First-principles data

Formula	Space group	System	experiment	Theory	Remark	Result
PbSb2O6-type MnSb2O6	-	-	MnSb2O6 (P321): band gap 1.78 eV (nanostructure, photoacoustic spectroscopy)	HSE12s	-	calculated E_gap 3.06 eV
HfTiMoNi	F-43m	-	-	DFT-r2SCAN	-	density of states within about 0.2 eV of the Fermi energy 0.471 states/eV per atom; ⟨v_F⟩ 3.460 10⁵ m/s
Sn3Si2	Imm2	-	-	DFT-r2SCAN	-	volume 28.6 Å^3/atom
CaMg5Ag2	Immm	(0 1 0) surface, 13.0 Å thick film	-	DFT-HSE06	-	calculated E_gap 0.00 eV
Pd2Ni2AgIn5	P3m1	neutral In vacancy (site 5 of 5), 30 atoms/cell	-	DFT-r2SCAN	-	density of states within about 0.4 eV of the Fermi energy 0.489 states/eV per atom
CaMg3	P63/mmc	(10-11) surface, 11.8 Å thick film	-	DFT-r2SCAN	-	workfunction 3.52 eV
FeSn	-	(10-11) film, about 8 Å thick, with Ge for the outermost Sn	-	DFT-r2SCAN	doubtful	workfunction 4.53 eV
Be12Fe	I4/mmm	Cu on the Fe site, sublattice concentration 1/4	-	DFT-r2SCAN	-	substitutional energy 0.65 eV
BaAgO2	P4/mmm	Ca substituting for Ba, 25% Ca	-	MS2	-	density of states within about 0.4 eV of the Fermi energy 0.158 states/eV per atom
Sc6RuCo	I4/mmm	(1 0 0) surface, 4.4 Å thick film	-	DFT-HSE06	-	density of states within about 0.2 eV of the Fermi energy 0.523 states/eV per atom; electron spin polarization in an energy window around E_F 0.22 %; maximum local spin moment 1.631 Bohr magnetons
La3PdGe3	Imm2	-	-	DFT-PBEsol	-	θ_D from the mean sound velocity 220.5 K
TiNbWO8	Amm2	Ta substituting for Nb, 1 in 4	-	DFT-r2SCAN	doubtful: two programs disagree under PBEsol	substitutional energy -0.75 eV
rhombohedral BiFeO3	-	Cu on the Fe site, sublattice concentration 1/8	-	DFT-PBEsol	-	net spin magnetization integrated over the cell 3 Bohr magnetons; maximum local spin moment 3.513 Bohr magnetons
Cs2RbGaF6	Fm-3m	Se substituting for F, 1 in 18	-	DFT-HSE06	-	calculated widest gap in the density of states around E_F 4.155 eV; calculated energy gap between occupied and unoccupied states 0.000 eV; net spin magnetization integrated over the cell 1 Bohr magnetons; maximum local spin moment 0.645 Bohr magnetons
Li4SrAs2	R-3m	(11-20) surface, 6.6 Å thick film	-	DFT-PBEsol	-	specific surface energy 0.89 J m⁻²
TaW4Mo3	Pmmm	neutral Mo on the Ta site, 32 atoms/cell	-	DFT-HSE06	-	density of states within about 0.4 eV of the Fermi energy 0.341 states/eV per atom
Ni5Ge	C2/m	(1 0 0) surface, 7.4 Å thick film	-	PBEsol+DMFT	-	largest long-lived d-shell local moment in the paramagnetic state 0.302 Bohr magnetons; largest instantaneous d-shell moment m_inst 1.020 Bohr magnetons; effective mass enhancement 2.057
AuAsTe	Pca21	free-standing 2D crystal, thickness 1 layer	-	rVV10	-	E_vac − E_VBM 4.87 eV
Ti6Co7	R-3m	(10-11) surface, 4.0 Å thick film	-	DFT-PBEsol	-	specific surface energy 2.76 J m⁻²
SrCaGe4O10	P1	-	-	WC	doubtful: it includes the strain energy of another functional's geometry	E_mix (ref. CaGe2O5 and SrGe2O5, both P-1) 1.500 meV per atom
ScAg2In	Fm-3m	neutral In on the Ag site, 64-atom simulation cell, with respect to the elemental phases	-	DFT-PBEsol	doubtful	formation energy E_f 0.21 eV
TaNbN2	Imm2	-	-	DFT-PBEsol	-	bulk modulus B_0 350 GPa
pyrochlore Ca2Sb2O7	-	-	Ca2Sb2O7 (weberite, Imma): band gap 3.9 eV	DFT-HSE06	-	calculated widest gap in the density of states around E_F 1.449 eV; calculated energy gap between occupied and unoccupied states 1.449 eV
CoFe	P4mm	Cu on the Co site (site 3 of 4), sublattice concentration 1/16	-	v2-sregTM	-	density of states within about 0.4 eV of the Fermi energy 0.631 states/eV per atom; electron spin polarization in an energy window around E_F -53.38 %; net spin magnetization integrated over the cell 69.84 Bohr magnetons; maximum local spin moment 2.781 Bohr magnetons
Mg3PdCu	Cmcm	(1 0 0) surface, 4.5 Å thick film	-	rev-vdW-DF2	doubtful	workfunction 3.69 eV
Cs3H2Br	P-3m1	Ba on the Cs site (next to 6 H), sublattice concentration 1/12	-	v2-sregTM	doubtful	net spin magnetization integrated over the cell 0.007 Bohr magnetons; maximum local spin moment 0.000 Bohr magnetons
Co3Cu2NiAl6	Pm	-	-	MACE-MPA-0 (machine-learned potential)	-	isotropic shear modulus μ (Hill approximation) 72.44 GPa; E_VRH 189.5 GPa; highest zone-center phonon frequency of the computed cell 351.1 cm-1; E_mix (ref. Co5NiAl6 and Cu5NiAl6, both P2/m) -13.19 meV per atom; polycrystalline Poisson's ratio ν (Hill average) 0.308; speed of sound (longitudinal, polycrystalline) 6.598 km/s
Ba2LaTaO6	C2/m	-	-	DFT-HSE06	-	calculated widest gap in the density of states around E_F 5.120 eV; calculated energy gap between occupied and unoccupied states 5.120 eV
HfPt3Se8	-	sheet	-	DFT-HSE06	-	EA 4.41 eV
TaNbC2	P4/nmm	(100) surface, 7.9 Å film	-	DFT-r2SCAN	-	density of states within about 0.2 eV of the Fermi energy 0.405 states/eV per atom
LaPd2Sb2	P4/nmm	(1 0 0) surface, 7.0 Å thick film	-	DFT-r2SCAN	-	workfunction 4.12 eV
K2PdZnCdCl8	Cm	-	-	TASK	doubtful	directionally averaged hole effective mass (harmonic mean) 5.043 mₑ